Formula	Symmetry	Case	observed	Theory	Remark	Result
CdAg3KC6N6	P312, trigonal	-	-	DFT (LDA)	-	calculated largest Eg near the Fermi energy 2.626 eV; calculated gap between the highest occupied and lowest unoccupied levels 2.626 eV
wolframite-type indium niobate	-	P replacing O (P_{O}) (next to 1 Nb), 1 in every 16 substituted	-	DFT (r2SCAN)	-	calculated largest Eg near the Fermi energy 1.268 eV; calculated gap between the highest occupied and lowest unoccupied levels 1.268 eV
SnSrF6	P312, trigonal	-	-	optB86b-vdW	-	calculated largest Eg near the Fermi energy 5.709 eV; calculated gap between the highest occupied and lowest unoccupied levels 5.709 eV
ordered Mg0.125Cd0.875Te	R3m, rhombohedral	Se replacing Te (Se_{Te}) (site 2 of 8), 1 in every 24 substituted	-	hybrid DFT (HSE06)	-	calculated largest Eg near the Fermi energy 1.583 eV; calculated gap between the highest occupied and lowest unoccupied levels 1.583 eV
CrSeBr (chromium selenide bromide)	P3m1, trigonal	-	-	optB86b-vdW+U	-	calculated largest Eg near the Fermi energy 0.985 eV; calculated gap between the highest occupied and lowest unoccupied levels 0.985 eV
ordered In0.75Ga0.25P	I2_12_12_1, orthorhombic	Zn replacing In (Zn_{In}) (site 3 of 3), 1 in every 12 substituted	In0.75Ga0.25P (P63mc): band gap = 1.6 eV (nanostructure, 10 K, photoluminescence assigned to band-to-band emission)	hybrid DFT (HSE06)	-	calculated largest Eg near the Fermi energy 1.646 eV; calculated gap between the highest occupied and lowest unoccupied levels 0.000 eV
ZrAg3KSe4	P-43m, cubic	Cd replacing Ag (Cd_{Ag}), 16.7% Cd substitution	-	DFT (LDA)	-	calculated largest Eg near the Fermi energy 0.480 eV; calculated gap between the highest occupied and lowest unoccupied levels 0.000 eV
CsGdS2	P63/mmc	neutral Cs vacancy, 32-atom cell	-	B3PW91	doubtful: the k-mesh, or the interpolation on it, may be too coarse	calculated largest Eg near the Fermi energy 2.691 eV
Zn2SrK2S4	C2/m, monoclinic	neutral antisite Sr on the K sublattice (Sr_{K}), 27-atom simulation cell	-	hybrid DFT (HSE06)	-	calculated largest Eg near the Fermi energy 3.052 eV; calculated gap between the highest occupied and lowest unoccupied levels 0.000 eV
AgRhSnS4	Imma	neutral Rh vacancy, 28-atom cell	-	DFT (r2SCAN)	-	calculated largest Eg near the Fermi energy 0.802 eV; calculated gap between the highest occupied and lowest unoccupied levels 0.000 eV
AlAgSiO4	I-4, tetragonal	B replacing Si (B_{Si}), 1 in every 5 substituted	-	hybrid DFT (HSE06)	-	calculated largest Eg near the Fermi energy 3.292 eV; calculated gap between the highest occupied and lowest unoccupied levels 0.315 eV; M_tot per cell 1 Bohr magnetons; largest on-site spin moment 0.126 Bohr magnetons
BaMoO4	C2/c	-	BaMoO4 (scheelite, I41/a): optical gap = 4.47 eV (powder, ball-milled 30 min at 850 rpm, crystallite size 27 nm, UV-Vis absorption)	hybrid DFT (HSE06)	-	calculated largest Eg near the Fermi energy 5.552 eV; calculated gap between the highest occupied and lowest unoccupied levels 5.552 eV